DFT results

tetragonal LiNaB2O4 (#82) (at 3 GPa) was studied in DFT-PBE, where its electron effective mass equals 0.65 m0.
orthorhombic zirconium titanate (#65) (+0.8% biaxial strain in the (100) plane) was studied in DFT-PBE, where its lowest zone-centre optic mode frequency (negative when imaginary) equals -240.1 1/cm, its ⟨ε_∞⟩ equals 6.471 and its long-wavelength index of refraction (isotropic average) equals 2.544. When ZrTiO4 (Pbcn) is measured, the refractive index is 2.2 (film, at 500 nm).
Within DFT-PBE, a sheet of GeBi2Te4 (-1% uniaxial strain along a shortest lattice vector) (remark: doubtful) is found to have a conduction band minimum below the vacuum level of 4.26 eV.
A sheet of Pt3TeSSe4 (+1.6% uniaxial strain along a shortest lattice vector, other dimensions held) was studied in HSE06@PBE (remark: doubtful), where its conduction band minimum below the vacuum level equals 4.42 eV.
monoclinic Pd2Pt2GeSi3 (#6) (-1.5% uniaxial strain along [010]) was studied in DFT-PBE, where its electronic density of states near the Fermi level (within about 0.2 eV) equals 0.281 states/eV per atom.
monoclinic ZrHfGe2O8 (#3) (+1.12% shear strain between [010] and [001]) was studied in DFT-PBEsol, where its strain energy per atom equals 0.135 meV/atom and its tangential stress equals 0.367 GPa.
Within PW91, Ta4CN2 (I4/mmm) is found to have an electronic density of states near the Fermi level (within about 0.2 eV) of 0.422 states/eV per atom.
orthorhombic ZnNi2Re (#47) was studied in DFT-PBE, where its density equals 12.15 g/cm^3, its mean nearest-neighbour distance equals 2.556 Å, its unit-cell parameter a equals 2.596 Å, its length of lattice vector b equals 3.700 Å, its lattice parameter c equals 5.251 Å and its mean Re-site bond distance (CN = 12) equals 2.595 Å.
MoNbRu2 (I4/mmm) (+1.8% shear strain between [001] and [110]) was studied in PET-MAD-S 1.6 (machine-learned potential), where its strain energy per atom equals 0.656 meV/atom and its tangential stress equals 0.708 GPa.
ZnSnAs2 (P-4m2) was studied in optB88-vdW, where its atomic volume equals 26.8 Å³ per atom. Experiment gives ZnSnAs2 (I-42d) a volume of 25.04 Å³/atom (diffraction).
Within SevenNet-0 (machine-learned potential), orthorhombic NbTaO5 (#26) (+1.5% biaxial strain in the (010) plane) is found to have a strain energy per atom of 1.311 meV/atom and a mean biaxial stress (tension positive) of 0.734 GPa.
monoclinic ZnHgCd3S5 (#8) was studied in DFT-PBEsol (remark: without LO-TO splitting), where its highest optical phonon frequency at Γ equals 306 1/cm.